r²SCAN run on cubic Rh2ZnGe in Fm-3m finished: volume = 13.5 Å³/atom
r2SCAN+D4 run on Zr(HF)(HNO3)15(XeF2)12(NO3)Xe3F7 in Cm finished: volume = 14.7 Å³/atom
r²SCAN run on Fe4Co in I4/mmm finished: volume = 11.5 Å³/atom
r²SCAN run on ZrSn2 in P6222 finished: volume = 22.8 Å³/atom
r²SCAN run on trigonal Sr5Ta4O15 in P-3c1 finished: volume = 13.3 Å³/atom
r²SCAN run on ε-tantalum nitride in P-62m finished: volume = 11.4 Å³/atom; vs measured: volume = 11.34 Å³/atom (diffraction)
r²SCAN run on cubic Ga4As3P in P-43m finished: volume = 22.1 Å³/atom
r²SCAN run on tetragonal Ti5FeSb2 in I4/mcm finished: volume = 17.4 Å³/atom; vs measured: volume = 17.76 Å³/atom (diffraction)